Simulation summary

Calculations on the (01-1) surface of LiNb2O5 (P1) with r2SCAN meta-GGA (remark: may be polar) yield a specific surface energy of 0.96 J/m².
With r2SCAN meta-GGA, we obtain for SrCa(O$_2$)$_2$ (C2, monoclinic) a computed bandgap energy of 3.60 eV.
With HSE06 with spin-orbit coupling, we obtain for Ga$_2$Te$_5$ (digallium pentatelluride) (C2/m, monoclinic) a computed bandgap energy of 0.79 eV. As measured, Ga2Te5 (I4/m) has a smallest direct gap of 1.36 eV (film, optical absorption corrected for scattering).
Calculations on a (01$\bar{1}$8) slab of BaZr(BO$_3$)$_2$ (barium zirconium borate) (R$\bar{3}$c, rhombohedral) with r2SCAN meta-GGA yield a specific surface energy of 0.78 J/m².
With r2SCAN+rVV10, we obtain for TeO$_2$ (tellurium dioxide) (P2$_1$2$_1$2$_1$, orthorhombic) a B$_0$ of 35 GPa. In the lab, TeO2 (P43212) shows a bulk modulus of 45.3 GPa (single crystal, 303 K, resonant ultrasound spectroscopy).
Calculations on the bismuth scandium sulfide BiScS$_3$ (R3c, rhombohedral) with r2SCAN meta-GGA yield a computed bandgap energy of 1.89 eV.
Calculations on the silver mercury aluminum selenide AgHg$_2$AlSe$_4$ (I$\bar{4}$2m, tetragonal) with an optimally tuned hybrid (PBE-based) yield a tuned short-range Hartree–Fock exchange fraction of 30.9 % and a WF spread Ω for the orbital used to tune the hybrid of 3.77 Å².
Calculations on ZrSi2-type hafnium disilicide with GGA-PBEsol yield a heat of formation of -0.66 eV/atom.
Calculations on Ti2GeC MAX phase (P63/mmc) with r2SCAN meta-GGA yield a heat of formation of -0.89 eV/atom.
Calculations on the (102) surface of MoSi2-type Hf2Cu (I4/mmm) with r2SCAN meta-GGA yield a specific surface energy of 2.10 J/m².
Calculations on FeTiO3 (Cc) with r2SCAN+U yield a magnetization M of 0.00 Bohr magnetons per atom.
With r2SCAN with independent particles and HSE06's gap, where absorption reaches 1 per μm, we obtain for Cu$_2$MgSiSe$_3$S (Cm, monoclinic) an optical absorption edge taken at α = 1 μm⁻¹ of 2.35 eV.